DFT results

[GGA-PBEsol] TiZrPb2N4 in P4mm, no. 99: atomic volume = 15 A^3/atom
[HSE06] Be3N2 in P63/mmc: atomic volume = 7 A^3/atom; vs measured: Be3N2 (Ia-3): volume = 6.75 Å³/atom (diffraction)
[HSE06] VNbLu2O8 in I-4m2, no. 119: atomic volume = 14 A^3/atom
[PET-MAD-S 1.6 (machine-learned potential)] AlPd3 in Fm-3m, no. 225: atomic volume = 15 A^3/atom
[BEEF-vdW] IrTi4Zr in C2/m, no. 12, biaxially strained by +2.25% in the (001) plane: atomic volume = 18 A^3/atom
[vdW-DF-cx] Tl3Zn3Ag2 in R32, no. 155: atomic volume = 20 A^3/atom
[HSE06] Li8AuCu in I41/a, no. 88, biaxially strained by +0.5% in the (001) plane: atomic volume = 16 A^3/atom
[PET-OMAD-S (machine-learned potential)] Cd3Zn2Te5 in Cm, +0.8% biaxial strain in the (100) plane: atomic volume = 32 A^3/atom
[r²SCAN] MnP-type ruthenium monophosphide: atomic volume = 13 A^3/atom
[GGA-PBEsol] CaMnWO6 in P312: atomic volume = 12 A^3/atom
[GGA-PBEsol] copper gallium oxide (CuGaO2) in C2, no. 5, I-4 configuration: atomic volume = 12 A^3/atom; vs measured: CuGaO2 (R-3m): volume = 11.32 Å³/atom (diffraction)
[PET-MAD-S 1.6 (machine-learned potential)] Mg8Pd2Ag4SnSi in C2/m, at 9 GPa: atomic volume = 16 A^3/atom
[r2SCAN+rVV10] Sn3O4 in P21/c, +3% biaxial strain in the (100) plane: atomic volume = 17 A^3/atom
[r²SCAN] Ni9Fe7 in I4/mmm, no. 139 (remark: not the ground state; doubtful): atomic volume = 11 A^3/atom
[PET-OMat-S (machine-learned potential)] Pd7Hf in Fm-3m, no. 225: atomic volume = 16 A^3/atom
[B3LYP] Zn3Cd2S2Se3 in Imm2, no. 44: atomic volume = 25 A^3/atom